First-principles data

Formula & Space group & System & Functional & Remark & Result & lab value \\
\hline
trigonal SnPbMgTe3 & No. 156 & - & HSE06 & - & cell parameter a 4.438 angstrom; cell length c 10.90 angstrom; mass per unit volume 6.551 g/cm^3; average nearest-neighbor distance ⟨dNN⟩ 3.095 angstrom; shortest bond length from Pb to its first coordination sphere 3.214 angstrom; maximum distance from Pb to its first-shell neighbors 3.269 angstrom & - \\
orthorhombic Au2TlRbI4 & No. 23 & - & HSE06 & - & cell parameter a 8.491 angstrom; lattice constant b 8.937 angstrom; cell length c 9.203 angstrom; mass per unit volume 5.666 g/cm^3; average nearest-neighbor distance ⟨dNN⟩ 2.842 angstrom & - \\
chalcopyrite-type CuPN2 & - & - & HSE06 & - & cell parameter a 4.483 angstrom; cell length c 7.622 angstrom; mass per unit volume 5.313 g/cm^3; average nearest-neighbor distance ⟨dNN⟩ 1.757 angstrom; shortest bond length from Cu to its first coordination sphere 2.117 angstrom; maximum distance from Cu to its first-shell neighbors 2.117 angstrom & a = 4.503, c = 7.616 Å (powder X-ray diffraction) \\
I & I4/mmm & at 4 GPa & r²SCAN+D3(BJ) & - & cell parameter a 3.139 angstrom; cell length c 6.702 angstrom; mass per unit volume 6.383 g/cm^3; average nearest-neighbor distance ⟨dNN⟩ 3.139 angstrom; shortest bond length from I to its first coordination sphere 3.139 angstrom; maximum distance from I to its first-shell neighbors 3.139 angstrom & I (I2 molecular solid, Cmce) at ambient pressure: density 4.93 g/cm³ (298 K) \\
AuCoO2 & P63/mmc & -0.75% uniaxial strain along [0001] & HSE06 & - & cell parameter a 2.897 angstrom; mass per unit volume 10.99 g/cm^3; average nearest-neighbor distance ⟨dNN⟩ 1.951 angstrom; ⟨ε⊥⟩ 0.221 % & - \\
monoclinic Mg5CaSe6 & No. 12 & - & HSE06 & - & cell parameter a 6.789 angstrom; lattice constant b 11.77 angstrom; cell length c 6.785 angstrom; mass per unit volume 4.129 g/cm^3; average nearest-neighbor distance ⟨dNN⟩ 2.702 angstrom; ∠(a, c) of the conventional cell 109.5 degrees & - \\
monoclinic ZrHfI4Cl2 & No. 5 & biaxially strained by +1% in the (001) plane & r²SCAN+D3(BJ) & - & cell parameter a 7.357 angstrom; lattice constant b 12.52 angstrom; cell length c 6.277 angstrom; mass per unit volume 4.872 g/cm^3; average nearest-neighbor distance ⟨dNN⟩ 2.706 angstrom; shortest bond length from Hf to its first coordination sphere 2.511 angstrom & - \\
tetragonal ZnIr2Fe & No. 123 & biaxially strained by +1% in the (001) plane & PBEsol & - & cell parameter a 2.743 angstrom; cell length c 7.027 angstrom; mass per unit volume 15.88 g/cm^3; average nearest-neighbor distance ⟨dNN⟩ 2.585 angstrom; shortest bond length from Zn to its first coordination sphere 2.683 angstrom; maximum distance from Zn to its first-shell neighbors 2.743 angstrom & - \\
trigonal Al5InP3Sb3 & No. 156 & biaxially strained by -0.8% in the (0001) plane & r2SCAN & - & cell parameter a 4.116 angstrom; cell length c 20.66 angstrom; mass per unit volume 3.877 g/cm^3; average nearest-neighbor distance ⟨dNN⟩ 2.480 angstrom; shortest bond length from In to its first coordination sphere 2.547 angstrom; maximum distance from In to its first-shell neighbors 2.702 angstrom & - \\
monoclinic PdCo3Te8 & No. 12 & +0.8% axial strain in the [010] direction & r2SCAN & - & cell parameter a 11.12 angstrom; lattice constant b 7.744 angstrom; cell length c 8.643 angstrom; mass per unit volume 7.573 g/cm^3; average nearest-neighbor distance ⟨dNN⟩ 2.560 angstrom; shortest bond length from Co to its first coordination sphere 2.543 angstrom & - \\
hexagonal AlTiB4 & No. 191 & biaxially strained by -3% in the (11-20) plane & r2SCAN & - & cell parameter a 2.939 angstrom; cell length c 12.67 angstrom; mass per unit volume 4.065 g/cm^3; average nearest-neighbor distance ⟨dNN⟩ 1.886 angstrom; shortest bond length from B to its first coordination sphere 1.688 angstrom; maximum distance from B to its first-shell neighbors 1.724 angstrom & - \\
rhombohedral Al2Ga2Sc3N7 & No. 160 & -1.2% axial strain in the [11-20] direction & HSE06 & - & cell parameter a 3.039 angstrom; cell length c 51.81 angstrom; mass per unit volume 5.166 g/cm^3; average nearest-neighbor distance ⟨dNN⟩ 2.112 angstrom; shortest bond length from Ga to its first coordination sphere 2.099 angstrom; maximum distance from Ga to its first-shell neighbors 2.168 angstrom & - \\
orthorhombic PdPt3Fe4 & No. 47 & - & r2SCAN & - & cell parameter a 3.719 angstrom; lattice constant b 3.860 angstrom; cell length c 7.717 angstrom; mass per unit volume 13.72 g/cm^3; average nearest-neighbor distance ⟨dNN⟩ 2.674 angstrom & - \\
trigonal Sn2NbS2Se4 & No. 156 & biaxially strained by -1.2% in the (0001) plane & r²SCAN+D3(BJ) & - & cell parameter a 3.560 angstrom; cell length c 19.18 angstrom; mass per unit volume 5.605 g/cm^3; average nearest-neighbor distance ⟨dNN⟩ 2.642 angstrom; shortest bond length from Se to its first coordination sphere 2.690 angstrom; maximum distance from Se to its first-shell neighbors 3.497 angstrom & - \\
K4Cu2AsSb & Amm2 & -3% uniaxial strain along [100] & HSE06 & - & cell parameter a 5.989 angstrom; lattice constant b 10.35 angstrom; cell length c 7.865 angstrom; mass per unit volume 3.271 g/cm^3; average nearest-neighbor distance ⟨dNN⟩ 2.908 angstrom; shortest bond length from Sb to its first coordination sphere 2.527 angstrom & - \\
orthorhombic AlPt2 & No. 51 & biaxially strained by -1.5% in the (001) plane & r2SCAN & - & cell parameter a 16.13 angstrom; lattice constant b 3.865 angstrom; cell length c 5.540 angstrom; mass per unit volume 16.05 g/cm^3; average nearest-neighbor distance ⟨dNN⟩ 2.580 angstrom; shortest bond length from Al to its first coordination sphere 2.502 angstrom & AlPt2 (Pmma): a = 16.297, b = 3.921, c = 5.439 Å (on the paper's own axes) \\
tetragonal TiTe3 (titanium tritelluride) & No. 123 & biaxially strained by -2% in the (110) plane & PBEsol & - & cell parameter a 4.239 angstrom; cell length c 5.932 angstrom; mass per unit volume 6.714 g/cm^3; average nearest-neighbor distance ⟨dNN⟩ 2.951 angstrom; shortest bond length from Te to its first coordination sphere 2.951 angstrom; maximum distance from Te to its first-shell neighbors 3.042 angstrom & - \\
cubic Kr (krypton) & No. 225 & at 4 GPa & HSE06+D3 & - & cell parameter a 5.124 angstrom; mass per unit volume 4.138 g/cm^3; average nearest-neighbor distance ⟨dNN⟩ 3.623 angstrom & Kr (fcc, Fm-3m) at ambient pressure: density 2.826 g/cm³ (solid) \\
tetragonal Au6LaSi2 & No. 123 & biaxially strained by -1.6% in the (001) plane & r2SCAN & - & cell parameter a 4.372 angstrom; cell length c 8.777 angstrom; mass per unit volume 13.63 g/cm^3; average nearest-neighbor distance ⟨dNN⟩ 2.662 angstrom; shortest bond length from La to its first coordination sphere 3.273 angstrom; maximum distance from La to its first-shell neighbors 3.313 angstrom & - \\
SnGe2C4Si & I-4 & - & HSE06 & - & cell parameter a 4.622 angstrom; cell length c 9.222 angstrom; mass per unit volume 5.733 g/cm^3; average nearest-neighbor distance ⟨dNN⟩ 1.954 angstrom & - \\
tetragonal TaCa2O4 & No. 139 & - & r2SCAN & - & cell parameter a 3.974 angstrom; cell length c 11.93 angstrom; mass per unit volume 5.731 g/cm^3; average nearest-neighbor distance ⟨dNN⟩ 2.058 angstrom & - \\
orthorhombic RhOsLa2Si4 & No. 38 & - & r2SCAN & - & cell parameter a 4.132 angstrom; lattice constant b 4.278 angstrom; cell length c 17.27 angstrom; mass per unit volume 7.433 g/cm^3; average nearest-neighbor distance ⟨dNN⟩ 2.586 angstrom; shortest bond length from Os to its first coordination sphere 2.371 angstrom & - \\
NaCu2VS4 & P-42m & - & HSE06 & - & cell parameter a 5.441 angstrom; cell length c 6.864 angstrom; mass per unit volume 2.691 g/cm^3; average nearest-neighbor distance ⟨dNN⟩ 2.281 angstrom; shortest bond length from S to its first coordination sphere 2.168 angstrom; maximum distance from S to its first-shell neighbors 2.305 angstrom & - \\
Zr2Nb2Ta4SiGe3 & I4mm & +0.8% uniaxial strain along [001] & r2SCAN & - & cell parameter a 5.362 angstrom; cell length c 14.91 angstrom; mass per unit volume 10.37 g/cm^3; average nearest-neighbor distance ⟨dNN⟩ 2.722 angstrom; shortest bond length from Ge to its first coordination sphere 2.728 angstrom; maximum distance from Ge to its first-shell neighbors 2.787 angstrom & - \\
Zr2Mo2CrC5 & R3m & +2% uniaxial strain along [0001] & r2SCAN & - & cell parameter a 3.152 angstrom; cell length c 38.86 angstrom; mass per unit volume 7.248 g/cm^3; average nearest-neighbor distance ⟨dNN⟩ 2.207 angstrom; shortest bond length from C to its first coordination sphere 2.150 angstrom; maximum distance from C to its first-shell neighbors 2.319 angstrom & - \\
monoclinic Co2Cr & No. 8 & at 8 GPa & PBEsol & - & cell parameter a 8.892 angstrom; lattice constant b 2.424 angstrom; cell length c 5.748 angstrom; mass per unit volume 9.398 g/cm^3; average nearest-neighbor distance ⟨dNN⟩ 2.397 angstrom; shortest bond length from Cr to its first coordination sphere 2.390 angstrom & - \\
cubic Cu3AsS4 & No. 215 & biaxially strained by -2% in the (111) plane & r2SCAN & - & cell parameter a 5.216 angstrom; mass per unit volume 4.612 g/cm^3; average nearest-neighbor distance ⟨dNN⟩ 2.252 angstrom; shortest bond length from S to its first coordination sphere 2.249 angstrom; maximum distance from S to its first-shell neighbors 2.311 angstrom; perpendicular strain ε⊥ along the (111) normal 1.530 % & unstrained Cu3AsS4 (enargite, Pmn21): density 4.45 g/cm³ (natural mineral) \\
orthorhombic Al2B3N4As & No. 44 & - & r²SCAN+D3(BJ) & - & cell parameter a 2.659 angstrom; lattice constant b 2.785 angstrom; cell length c 27.23 angstrom; mass per unit volume 3.581 g/cm^3; average nearest-neighbor distance ⟨dNN⟩ 1.691 angstrom & - \\
δ-dinickel silicide & - & +1% axial strain in the [010] direction & r2SCAN & - & cell parameter a 4.916 angstrom; lattice constant b 3.731 angstrom; cell length c 6.990 angstrom; mass per unit volume 7.538 g/cm^3; average nearest-neighbor distance ⟨dNN⟩ 2.302 angstrom; shortest bond length from Si to its first coordination sphere 2.289 angstrom & Ni2Si (Pnma): a = 5.001, b = 3.727, c = 7.054 Å (powder, Guinier X-ray diffraction, on the paper's own axes); unstrained Ni2Si (orthorhombic, Pnma): density 7.23 g/cm³ \\
BaAuSn3 & I4mm & - & r2SCAN & - & cell parameter a 5.060 angstrom; cell length c 11.17 angstrom; mass per unit volume 8.017 g/cm^3; average nearest-neighbor distance ⟨dNN⟩ 2.962 angstrom; shortest bond length from Ba to its first coordination sphere 3.750 angstrom; maximum distance from Ba to its first-shell neighbors 4.464 angstrom & a = 4.997, c = 11.111 Å (293 K, diffraction) \\
Nb5Cu & P4/mmm & - & r2SCAN & - & cell parameter a 3.330 angstrom; cell length c 9.176 angstrom; mass per unit volume 8.618 g/cm^3; average nearest-neighbor distance ⟨dNN⟩ 2.789 angstrom & - \\
rhombohedral PdBaCl6 & No. 166 & - & r²SCAN+D3(BJ) & doubtful & cell parameter a 9.335 angstrom & - \\